Simulation summary

monoclinic ordered Mg0.5Cd0.5Se0.5Te0.5(010) surface (Cc), 13.2 Å slab / DFT-LDA / electron affinity 4.2 eV
tetragonal RuIn3 (P42/mnm) / r2SCAN meta-GGA / lattice constant a 7.022 Å / lattice constant c 7.298 Å / density 8.224 g/cm³ / mean distance to the nearest neighbour 2.669 Å / shortest distance between two atoms 2.652 Å; vs experiment: a = 7.003, c = 7.247 Å (diffraction)